Calculated properties

Task: estimate the DFT-LDA result for the (110) surface of CoAl7 (P2/m) (4.8 Å film).
Answer: electron work function 4.19 eV

Task: estimate the DFT-LDA result for IrRu(11-20) surface (R-3m) (6.7 Å thick film) (remark: doubtful: it includes the strain energy of another functional's geometry).
Answer: E_surf 3.83 J/m²

Q: What does PBE+D3 give for V(Mg)^0 in ordered Mg0.5Zn0.5O (Pmc21) (simulation box of 32 atoms)?
A: The net spin magnetic moment per cell is 2 μB and the largest local magnetic moment (spin contribution) is 0.352 μB.

Q: What does DFT (r2SCAN) give for Pt(Ni) in NiIrSi2 (Pmn21) (25% Pt substitution)?
A: The DOS near E_F (about ±0.4 eV) is 0.185 states/eV per atom.

Q: What does DFT (PBE) give for In(Al)^0 in ordered In0.5Al0.5N (Pmc21) (simulation box of 32 atoms)?
A: The calculated maximum gap around the Fermi energy is 1.160 eV and the calculated highest occupied to lowest unoccupied eigenvalue gap is 1.160 eV.
As measured, In0.5Al0.5N (alloy, wurtzite, P63mc) has an optical gap of 2.56 eV (film, sputtered on sapphire, degenerate n-type 10^20-10^21 cm-3, Burstein-Moss shifted).

Q: What does DFT (PBEsol) give for HgRu2Si(110) surface (P4/mmm) (6.2 Å thick film)?
A: The average nearest-neighbor distance ⟨d_NN⟩ is 2.532 Å, the height difference between the highest and lowest nuclei in the film is 4.617 Å and the shortest nearest-neighbor distance is 2.399 Å.

Task: estimate the PET-OMAD-S+D3(BJ) (machine-learned potential) result for an isolated sheet of Sc6Se3Te4S2.
Answer: ΔE_f -1.40 eV/atom

Task: estimate the MACE-MPA-0 (machine-learned potential) result for Mn2CoPtNi12 (I4/mmm).
Answer: V/N 11.5 Å3/atom

Q: What does DFT (r2SCAN) give for Zn substituting for Cu in NaCu2 (Fd-3m) (1 in 16)?
A: The ΔE_sub is -0.36 eV.

Q: What does DFT (PBEsol) give for NiVSi(110) surface (F-43m) (3.8 Å thick film)?
A: The largest local magnetic moment (spin contribution) is 0.866 μB.

Q: What does DFT (PBE) give for Si2CGe(11-20) surface (R3m) (6.8 Å thick film)?
A: The average nearest-neighbor distance ⟨d_NN⟩ is 2.015 Å, the height difference between the highest and lowest nuclei in the film is 6.814 Å and the shortest nearest-neighbor distance is 1.846 Å.

Task: estimate the WC result for Al4SbAs2P (P-42m).
Answer: Γ-point frequency of the computational cell's topmost phonon branch 391.5 cm-1 and energy of mixing ΔE_mix (reference states: Al4As3P and Al4Sb3P, both in space group P-43m) 20.86 meV atom⁻¹

Q: What does TPSS give for NbTaLu2O8 (P2)?
A: The electron band mass is 4.23 m₀.

Task: estimate the r2SCAN+D3(BJ)-ATM result for alpha-AlLiO2 (R-3m).
Answer: V/N 7.9 Å3/atom
In the lab, AlLiO2 (P41212) shows a volume of 10.43 Å³/atom (345 K, diffraction).

Task: estimate the DFT (PBEsol) result for a sheet of HfVSe4 (C2/m) (2 layers).
Answer: DOS near E_F (about ±0.2 eV) 0.478 states/eV per atom, spin polarization near the Fermi level 73.26 % and largest local magnetic moment (spin contribution) 1.121 μB

Task: estimate the r2SCAN+D3(BJ) result for Li(i)^0 in ordered In0.5Ga0.5S (P-6m2) (simulation box of 32 atoms).
Answer: calculated maximum gap around the Fermi energy 1.538 eV and calculated highest occupied to lowest unoccupied eigenvalue gap 0.000 eV

Q: What does DFT (PBEsol) give for I(Te) (site 5 of 6) in a sheet of BiSb3Te6 (sublattice concentration 1/12) (remark: doubtful)?
A: The net spin magnetic moment per cell is 0.332 μB and the largest local magnetic moment (spin contribution) is 0.046 μB.

Task: estimate the PBEsol+D3(BJ) result for a sheet of MgCdCl2Br2 (Cm) (2 layers) (remark: doubtful).
Answer: IP 7.39 eV

Task: estimate the DFT (r2SCAN) result for CsGeBrCl2 (Cm).
Answer: V/N 33.6 Å3/atom

Task: estimate the DFT (PBEsol) result for ReO3 (P6322) (ε_biaxial = +1.5%, strain plane (0001)) (remark: doubtful).
Answer: unit-cell parameter c 4.398 Å
Experiment gives unstrained ReO3 (P6322) a = 4.85, c = 4.48 Å (powder X-ray diffraction).

Q: What does DFT-LDA give for wurtzite ZnSe(10-10) surface (P63mc) (10.4 Å thick film) (remark: doubtful: it includes the strain energy of another functional's geometry)?
A: The E_surf is 0.46 J/m².
In the lab, ZnSe (F-43m) shows a surface energy of 0.6 J/m² ((110) face, fracture energy, fracture experiments).

Task: estimate the DFT (r2SCAN) result for Mo(i)^0 in ReMo2TaS8 (Pmm2) (simulation box of 24 atoms) (remark: doubtful).
Answer: net spin magnetic moment per cell 0.419 μB and largest local magnetic moment (spin contribution) 0.172 μB

Task: estimate the PBE+rVV10L result for NbTaO5(100) surface (Pmn21) (7.7 Å thick film).
Answer: electron affinity χ 4.09 eV

Q: What does optB88-vdW give for an isolated sheet of WNbS4 (Pm) (1L) (remark: doubtful: it includes the strain energy of another functional's geometry)?
A: The ΔE_f is -1.00 eV/atom.